Simulation summary

Q: What does r²SCAN+rVV10 give for Cu3Sn2O5 [No. 14]?
A: The maximum local magnetic moment is 0.60 μ_B, the magnetisation μ_0M is 0.00 T, the modulus of the electron spin polarization P(E_F) is 0.00 % and the magnetic energy difference ΔE = E_other − E_FM (lowest-energy other order) is -42 meV per magnetic atom.

Q: What does r²SCAN+rVV10 give for CuNi4Se5 [No. 11] (remark: the magnetic order is undecided)?
A: The maximum local magnetic moment is 1.09 μ_B, the magnetisation μ_0M is 0.01 T and the modulus of the electron spin polarization P(E_F) is 14 %.

Task: estimate the r2SCAN result for Ag2SiO5 [No. 123].
Answer: maximum local magnetic moment 0.60 μ_B, magnetisation μ_0M 0.17 T, modulus of the electron spin polarization P(E_F) 16 % and magnetic energy difference ΔE = E_other − E_FM (lowest-energy other order) 8 meV per magnetic atom

Task: estimate the r2SCAN result for ZrCoPd2 [P3m1] (remark: the magnetic order is undecided).
Answer: maximum local magnetic moment 1.20 μ_B, magnetisation μ_0M 0.00 T, modulus of the electron spin polarization P(E_F) 0.00 % and magnetic energy difference ΔE = E_other − E_FM (lowest-energy other order) -1 meV per magnetic atom

Task: estimate the r²SCAN+rVV10 result for Ti2VMoTe5 [No. 11] (remark: the magnetic order is undecided).
Answer: maximum local magnetic moment 2.39 μ_B, magnetisation μ_0M 0.03 T, modulus of the electron spin polarization P(E_F) 31 % and magnetic energy difference ΔE = E_other − E_FM (lowest-energy other order) -3 meV per magnetic atom

Task: estimate the r2SCAN result for Ni3Cu3Te [No. 194] (remark: the magnetic order is undecided).
Answer: maximum local magnetic moment 0.40 μ_B, magnetisation μ_0M 0.09 T, modulus of the electron spin polarization P(E_F) 21 % and magnetic energy difference ΔE = E_other − E_FM (lowest-energy other order) 3 meV per magnetic atom

Q: What does r²SCAN+U give for BaLaMnF7 [No. 14] (remark: the magnetic order is undecided)?
A: The maximum local magnetic moment is 4.26 μ_B, the magnetisation μ_0M is 0.40 T and the magnetic energy difference ΔE = E_other − E_FM (lowest-energy other order) is 0.0 meV per magnetic atom.

Task: estimate the r²SCAN+rVV10 result for Cr2SnTe5 [P3] (remark: the magnetic order is undecided).
Answer: maximum local magnetic moment 3.18 μ_B, magnetisation μ_0M 0.28 T, modulus of the electron spin polarization P(E_F) 23 % and magnetic energy difference ΔE = E_other − E_FM (lowest-energy other order) 0.0 meV per magnetic atom

Task: estimate the r²SCAN+rVV10 result for MgTi3Se6 [P21/m] (remark: the magnetic order is undecided).
Answer: maximum local magnetic moment 0.84 μ_B, magnetisation μ_0M 0.11 T, modulus of the electron spin polarization P(E_F) 67 % and magnetic energy difference ΔE = E_other − E_FM (lowest-energy other order) 0.0 meV per magnetic atom

Task: estimate the r²SCAN+U result for Co3ZrO5 [No. 186] (remark: the magnetic order is undecided).
Answer: maximum local magnetic moment 2.52 μ_B and magnetisation μ_0M 0.00 T

Task: estimate the r2SCAN result for V3Fe5Zn2 [No. 129] (remark: the magnetic order is undecided).
Answer: maximum local magnetic moment 2.68 μ_B, magnetisation μ_0M 0.00 T and modulus of the electron spin polarization P(E_F) 0.00 %

Q: What does r2SCAN give for Ba4CoFeN4 [No. 2]?
A: The maximum local magnetic moment is 1.61 μ_B, the magnetisation μ_0M is 0.00 T and the magnetic energy difference ΔE = E_other − E_FM (lowest-energy other order) is -25 meV per magnetic atom.

Q: What does r2SCAN give for BiOsO4 [No. 2]?
A: The maximum local magnetic moment is 0.98 μ_B and the magnetisation μ_0M is 0.00 T.

Task: estimate the r²SCAN+rVV10 result for GdBi3O6 [No. 52] (remark: the magnetic order is undecided).
Answer: maximum local magnetic moment 6.84 μ_B, magnetisation μ_0M 0.00 T and magnetic energy difference ΔE = E_other − E_FM (lowest-energy other order) -2 meV per magnetic atom

Q: What does r2SCAN give for Lu10Mo3Fe15CoAl [No. 160]?
A: The maximum local magnetic moment is 2.58 μ_B, the magnetisation μ_0M is 0.18 T, the modulus of the electron spin polarization P(E_F) is 8 % and the magnetic energy difference ΔE = E_other − E_FM (lowest-energy other order) is -83 meV per magnetic atom.

Q: What does r2SCAN give for CrRhSn2 [No. 118]?
A: The maximum local magnetic moment is 3.71 μ_B, the magnetisation μ_0M is 0.00 T, the modulus of the electron spin polarization P(E_F) is 0.00 % and the magnetic energy difference ΔE = E_other − E_FM (lowest-energy other order) is -134 meV per magnetic atom.

Q: What does HSE06 give for MnCrBO4 [No. 62]?
A: The maximum local magnetic moment is 4.17 μ_B, the magnetisation μ_0M is 0.00 T and the magnetic energy difference ΔE = E_other − E_FM (lowest-energy other order) is -53 meV per magnetic atom.

Q: What does r2SCAN give for Nb2Fe3Si [P63/mmc]?
A: The maximum local magnetic moment is 2.29 μ_B, the magnetisation μ_0M is 0.00 T, the modulus of the electron spin polarization P(E_F) is 0.00 % and the magnetic energy difference ΔE = E_other − E_FM (lowest-energy other order) is -23 meV per magnetic atom.

Q: What does r2SCAN give for Hf2MoO5 [No. 2]?
A: The maximum local magnetic moment is 0.64 μ_B and the magnetisation μ_0M is 0.00 T.

Q: What does r2SCAN give for La4CuMn3P3O4Te [Pmm2]?
A: The maximum local magnetic moment is 3.77 μ_B, the magnetisation μ_0M is 0.00 T and the magnetic energy difference ΔE = E_other − E_FM (lowest-energy other order) is -298 meV per magnetic atom.

Q: What does r²SCAN+U+rVV10 give for SnVF4 [No. 14] (remark: the magnetic order is undecided)?
A: The maximum local magnetic moment is 1.65 μ_B, the magnetisation μ_0M is 0.28 T, the modulus of the electron spin polarization P(E_F) is 54 % and the magnetic energy difference ΔE = E_other − E_FM (lowest-energy other order) is 0.0 meV per magnetic atom.

Task: estimate the r2SCAN result for Mo2Mn3Ge [No. 194].
Answer: maximum local magnetic moment 2.61 μ_B, magnetisation μ_0M 0.00 T, modulus of the electron spin polarization P(E_F) 0.00 % and magnetic energy difference ΔE = E_other − E_FM (lowest-energy other order) -79 meV per magnetic atom

Q: What does r2SCAN give for CoNi2Ge2 [No. 12]?
A: The maximum local magnetic moment is 0.61 μ_B, the magnetisation μ_0M is 0.00 T and the modulus of the electron spin polarization P(E_F) is 0.00 %.

Q: What does r²SCAN+U give for 3R-CuFeO2?
A: The maximum local magnetic moment is 4.00 μ_B, the magnetisation μ_0M is 0.00 T and the magnetic energy difference ΔE = E_other − E_FM (lowest-energy other order) is -10 meV per magnetic atom.
In the lab, CuFeO2 (R-3m) shows an ordered moment of 4.4 μB (delafosite, for Fe) and a saturation moment per atom of 1.25 μB (delafossite, rhombohedral, powder, in a saturating field, 8 K, pulsed-field magnetization).

Task: estimate the r2SCAN result for ZrFe3Co8Al4 [No. 123].
Answer: maximum local magnetic moment 2.97 μ_B, magnetisation μ_0M 0.98 T, modulus of the electron spin polarization P(E_F) 91 % and magnetic energy difference ΔE = E_other − E_FM (lowest-energy other order) 5 meV per magnetic atom

Q: What does r²SCAN+rVV10 give for IrO(AsO4) [No. 52]?
A: The maximum local magnetic moment is 0.63 μ_B, the magnetisation μ_0M is 0.03 T and the magnetic energy difference ΔE = E_other − E_FM (lowest-energy other order) is -6 meV per magnetic atom.

Task: estimate the r²SCAN+U result for CaZn3Fe8O16 [C2].
Answer: maximum local magnetic moment 4.01 μ_B, magnetisation μ_0M 1.13 T and magnetic energy difference ΔE = E_other − E_FM (lowest-energy other order) -79 meV per magnetic atom

Task: estimate the HSEsol result for Cu2ZnMn(AsO4)2 [No. 12].
Answer: maximum local magnetic moment 4.21 μ_B, magnetisation μ_0M 0.00 T and magnetic energy difference ΔE = E_other − E_FM (lowest-energy other order) -2 meV per magnetic atom

Task: estimate the r2SCAN result for Co2MnAl [No. 123].
Answer: maximum local magnetic moment 3.17 μ_B, magnetisation μ_0M 0.00 T, modulus of the electron spin polarization P(E_F) 0.00 % and magnetic energy difference ΔE = E_other − E_FM (lowest-energy other order) -24 meV per magnetic atom
In the lab, Co2MnAl (Fm-3m) shows a saturation magnetisation of 0.988 T (bulk).

Task: estimate the HSE06+D3 result for NiScAlS4 [Pnma].
Answer: maximum local magnetic moment 1.56 μ_B, magnetisation μ_0M 0.00 T and magnetic energy difference ΔE = E_other − E_FM (lowest-energy other order) -2 meV per magnetic atom

Q: What does r²SCAN+rVV10 give for VNi3P3 [No. 12]?
A: The maximum local magnetic moment is 0.69 μ_B, the magnetisation μ_0M is 0.00 T, the modulus of the electron spin polarization P(E_F) is 0.00 % and the magnetic energy difference ΔE = E_other − E_FM (lowest-energy other order) is -13 meV per magnetic atom.

Task: estimate the r2SCAN result for LaVAl2 [P-1].
Answer: maximum local magnetic moment 1.65 μ_B, magnetisation μ_0M 0.00 T and modulus of the electron spin polarization P(E_F) 0.00 %